DFT results

Crystal, Space group, Theory, Remark, Result, expt.
Ba1 Mn1 O1 S1, P21/m, HSE06, -, theoretical density 4.894 g/cm3; mean nearest-neighbour distance 2.330 Å; cell length a 6.792 Å; lattice parameter b 6.159 Å; length of lattice vector c 8.178 Å; angle β between the conventional lattice vectors a and c 107.5 °, -
Ca2 Ge2 Hf1 O10 Zr1, P-1, HSE06, "doubtful: the cells may differ in a second way, such as a distortion that only some of them made, so their differences needn't come from the stated change", theoretical density 5.109 g/cm3, -
Ag1 Br1 I2 K2, Immm, r²SCAN, -, theoretical density 3.920 g/cm3; mean nearest-neighbour distance 3.101 Å; cell length a 4.500 Å; lattice parameter b 6.946 Å; length of lattice vector c 14.09 Å; average distance from the Ag site to its 6 nearest neighbors 3.177 Å, -
Ge4 Si3 Ta1, Pm, r²SCAN, -, theoretical density 5.093 g/cm3; mean nearest-neighbour distance 2.421 Å; cell length a 5.793 Å; lattice parameter b 3.911 Å; length of lattice vector c 7.997 Å; angle β between the conventional lattice vectors a and c 90.00 °, -
MgPd3Au2, P-3m1, r²SCAN, -, theoretical density 12.73 g/cm3; mean nearest-neighbour distance 2.728 Å; cell length a 4.499 Å; length of lattice vector c 5.485 Å; average distance from the Au site to its 8 nearest neighbors 2.756 Å, -
Ag1 C2 Cs1, P4/mmm, HSE06, -, theoretical density 3.528 g/cm3; mean nearest-neighbour distance 1.998 Å; cell length a 4.843 Å; length of lattice vector c 5.314 Å; average distance from the Ag site to its 2 nearest neighbors 2.038 Å, -
Ge1 Os4 Si3, R3, r²SCAN, -, theoretical density 13.81 g/cm3; mean nearest-neighbour distance 2.388 Å; cell length a 6.750 Å; length of lattice vector c 8.388 Å; average distance from the Os site to its 13 nearest neighbors 2.747 Å, -
Ru3Rh, Pm-3m, r²SCAN, -, theoretical density 12.38 g/cm3; mean nearest-neighbour distance 2.680 Å; cell length a 3.791 Å; average distance from Rh to its 12 nearest neighbors 2.680 Å; average distance from Ru to its 12 nearest neighbors 2.680 Å, -
Au1 Ca1 Ge2 Pt1, I-4m2, PBEsol, -, theoretical density 9.888 g/cm3; mean nearest-neighbour distance 2.674 Å; cell length a 4.402 Å; length of lattice vector c 10.01 Å; average distance from the Au site to its 4 nearest neighbors 2.536 Å, -
Cs1 I1 O3, R3m, HSE06, -, theoretical density 4.844 g/cm3; cell length a 6.669 Å; length of lattice vector c 8.217 Å, a = 6.605 Å; Cs1 I1 O3 (monoclinic): density = 4.937 g/cm³ (293 K)
Ag1 Al6 Ca1, P4/mmm, r²SCAN, -, theoretical density 3.235 g/cm3; mean nearest-neighbour distance 2.691 Å; cell length a 4.258 Å; length of lattice vector c 8.773 Å; average distance from the Ca site to its 16 nearest neighbors 3.415 Å, -
Cd2 Hg2 Se1 Te3, P3m1, r²SCAN, -, theoretical density 6.666 g/cm3; mean nearest-neighbour distance 2.774 Å; cell length a 4.574 Å; length of lattice vector c 14.95 Å; average distance from the Hg site to its 4 nearest neighbors 2.804 Å, -
Cd2 Pb2 Se5 Zn1, R3m, r²SCAN, -, theoretical density 5.899 g/cm3; mean nearest-neighbour distance 2.670 Å; cell length a 4.259 Å; length of lattice vector c 59.11 Å; average distance from the Pb site to its 4 nearest neighbors 2.951 Å, -
Al1 Pd1 Sn1, F-43m, r²SCAN, -, theoretical density 7.157 g/cm3; mean nearest-neighbour distance 2.668 Å; average distance from Al to its 4 nearest neighbors 2.668 Å; average distance from Sn to its 4 nearest neighbors 2.668 Å, -
Cu1 Ir1 W2, Cmmm, r²SCAN, -, theoretical density 17.99 g/cm3; mean nearest-neighbour distance 2.673 Å; cell length a 5.346 Å; lattice parameter b 7.956 Å; length of lattice vector c 2.707 Å; average distance from the Cu site to its 12 nearest neighbors 2.731 Å, -
SrZn3In, I4mm, PBEsol, -, theoretical density 6.172 g/cm3; mean nearest-neighbour distance 2.733 Å; cell length a 4.423 Å; length of lattice vector c 10.96 Å; average distance from the Sr site to its 18 nearest neighbors 3.539 Å, -